First-principles data

cubic AlLaO₃ [Pm3̄m] | PBEsol+D3(BJ) (remark: doubtful) | directionally averaged hole effective mass (harmonic mean) 0.878 m_e
cubic BTO [Pm3̄m] | r2SCAN meta-GGA (remark: doubtful) | directionally averaged hole effective mass (harmonic mean) 1.191 m_e
Al₄SbAs₃ [P3m1] | r2SCAN meta-GGA | directionally averaged hole effective mass (harmonic mean) 0.286 m_e
BaCaNCl [R3m] | r2SCAN+rVV10 (remark: doubtful) | directionally averaged hole effective mass (harmonic mean) 4.410 m_e
NaLiAs2Se4 [Cm], 1 + 1 superlattice | AM05 | directionally averaged hole effective mass (harmonic mean) 0.444 m_e
TiSnSe₄ [I4̄], 1/1 superlattice | LAK | directionally averaged hole effective mass (harmonic mean) 0.618 m_e
Ti₂PdPtGeSi [Pmm2], 1/1 superlattice | DFT (PBE) | directionally averaged hole effective mass (harmonic mean) 0.794 m_e
Cd₂MgZnTe₄ [I4̄], 1/1 superlattice | DFT (PBEsol) | directionally averaged hole effective mass (harmonic mean) 0.218 m_e
LaScTa₂O₈ [Cm] | DFT (PBEsol) (remark: doubtful) | directionally averaged hole effective mass (harmonic mean) 4.304 m_e
BiTeF [P6₃mc] | r2SCAN meta-GGA | directionally averaged hole effective mass (harmonic mean) 0.538 m_e
K₂SeBr₃Cl₃ [R3̄m], 2/2 superlattice | DFT (PBE) (remark: doubtful) | directionally averaged hole effective mass (harmonic mean) 1.580 m_e
Cd₃ZnS₂Se₂ [Pm] | DFT (PBEsol) | directionally averaged hole effective mass (harmonic mean) 0.237 m_e
ZnHgS₂ [Pmn2₁] | DFT (PBEsol) | directionally averaged hole effective mass (harmonic mean) 0.187 m_e
WS₂ (tungsten disulphide) [P6₃/mmc] | DFT-LDA | directionally averaged hole effective mass (harmonic mean) 0.637 m_e; vs expt.: WS2 (single layer, P63/mmc): hole mass = 0.4 m_e (monolayer, film, 110 K, ARPES)
Sr₂BiTaO₆ [Amm2] | r2SCAN meta-GGA (remark: doubtful) | directionally averaged hole effective mass (harmonic mean) 1.918 m_e
InGaAlAs3 [Pc], 2 + 2 superlattice | DFT (PBEsol) | directionally averaged hole effective mass (harmonic mean) 0.088 m_e
NaLiZn₃Te₄ [P4̄3m], 1/1 superlattice | DFT-LDA | directionally averaged hole effective mass (harmonic mean) 0.239 m_e
ZrSnSe₄ [P3m1] | PBE+D3(BJ) (remark: doubtful) | directionally averaged hole effective mass (harmonic mean) 0.539 m_e
fluorite cerium dioxide | revPBE | directionally averaged hole effective mass (harmonic mean) 1.496 m_e
LaScTaNbO₈ [I4̄], 1/1 superlattice | DFT (PBEsol) | directionally averaged hole effective mass (harmonic mean) 1.685 m_e
BaSrTi₂O₆ (BST50) [Pmma], 2/2 superlattice | DFT (PBEsol) (remark: doubtful) | directionally averaged hole effective mass (harmonic mean) 1.120 m_e
AlSb [F-43m] | DFT (PBE) | directionally averaged hole effective mass (harmonic mean) 0.163 m_e; vs expt.: hole mass = 0.4 m_e (mean value)
ferroelectric lithium tantalate | DFT (PBE) (remark: doubtful) | directionally averaged hole effective mass (harmonic mean) 2.116 m_e
Cd₂SeTe [P4̄m2] | DFT (PBEsol) | directionally averaged hole effective mass (harmonic mean) 0.119 m_e